First-principles data

layered perovskite Sr2VO4 by r2SCAN -> cell volume per atom 13.1 Å3/atom [expt.: volume 13.22 Å³/atom (diffraction)]
VNiP (Pnma, no. 62) by r2SCAN -> cell volume per atom 11.7 Å3/atom
HoNiC2 (Amm2) by r2SCAN -> cell volume per atom 11.9 Å3/atom [expt.: volume 11.90 Å³/atom (diffraction)]
ε-Fe3Ge by r2SCAN -> cell volume per atom 12.3 Å3/atom [expt.: volume 12.21 Å³/atom (diffraction)]